Computed values

When K2CuMn2Se4H in Aem2 is calculated with HSE06, the calculated band gap is 2.45 eV.
When RhSbSe in P213 is calculated with DD-r2SCANH with spin-orbit coupling, the calculated band gap is 1.04 eV.
When PaBiS4 in Pmc21 is calculated with HSE06, the calculated band gap is 1.14 eV.
We ran HSE06 on Be3Sc2C3 in P63/mmc and found that its calculated band gap is 0.53 eV.
When MoBaS3 in P-1 is calculated with r2SCAN, the calculated band gap is 0.00 eV.
We ran r2SCAN on SnNiMnLi in F-43m and found that its calculated band gap is 0.00 eV.
We ran HSE06 on MnSiO4 in I41md and found that its calculated band gap is 2.47 eV.
When IrLaCl in R-3m is calculated with r2SCAN+rVV10, the calculated band gap is 0.00 eV.
We ran HSE06 on TcZrO4 in I-4m2 and found that its calculated band gap is 2.56 eV.
When BaMgSe2 in Pnma is calculated with HSE06, the calculated band gap is 2.52 eV.
We ran r2SCAN on Al3ZnO5 in C2/m and found that its calculated band gap is 1.56 eV.
We ran r2SCAN on In2Ni in Fm-3m and found that its calculated band gap is 0.00 eV.
We ran HSE06 on SnPtS3 in R3m and found that its calculated band gap is 0.00 eV.
When Ga4CrGe in P4/mmm is calculated with r2SCAN, the calculated band gap is 0.00 eV.
When Cs4Sn2Ge7 in Fmm2 is calculated with HSE06, the calculated band gap is 1.50 eV.
We ran r2SCAN on tungsten mononitride in P63/mmc and found that its calculated band gap is 0.00 eV.
We ran r2SCAN+U+rVV10 on WOCl4 in I4 and found that its calculated band gap is 2.22 eV.
We ran r2SCAN+rVV10 on Au3Ni2LaSb4 in Pm and found that its calculated band gap is 0.00 eV.
When Berthollet's salt in P-6 is calculated with DD-RSH-CAM, the calculated band gap is 9.75 eV. Measurements on KClO3 (P21/m) find a band gap of 8.0 eV (reflection and photoemission yield spectra).
When Ti2NiHgO6 in R-3 is calculated with r2SCAN+U, the calculated band gap is 2.50 eV.
When Hf3In4O12 in R3 is calculated with HSE06, the calculated band gap is 4.21 eV.
We ran HSE06 on MnAcNdLaPO3Te in P4/nmm (remark: 4f levels left out) and found that its calculated band gap is 1.94 eV.
We ran HSE06 on Cu(C10H10N4)(NO3)2 in P-1 and found that its calculated band gap is 3.69 eV.
When CsCeSiSe4 in P212121 is calculated with HSE06, the calculated band gap is 3.07 eV.
We ran HSE06 on TaCsS4 in P21 and found that its calculated band gap is 2.18 eV.
We ran r2SCAN+rVV10 on Bi2IrVTe6 in P21/c and found that its calculated band gap is 0.63 eV.
We ran r2SCAN+rVV10 on MoLa3As5 in P4/nmm and found that its calculated band gap is 0.00 eV.
When elpasolite AlNaRb2F6 in Fm-3m is calculated with r2SCAN, the calculated band gap is 8.15 eV.
We ran r2SCAN on Zr7B3 in P63mc and found that its calculated band gap is 0.00 eV.
We ran HSE06 on perovskite YFO and found that its calculated band gap is 3.65 eV. In experiments on YFeO3 (Pnma), the band gap is 2.6 eV (n-type).
When α-trimagnesium diantimonide is calculated with r2SCANh, the calculated band gap is 0.95 eV. In experiments on it, the band gap is 0.82 eV (hexagonal).
When Tl2MoSe4 in Pnma is calculated with r2SCAN+rVV10, the calculated band gap is 1.30 eV.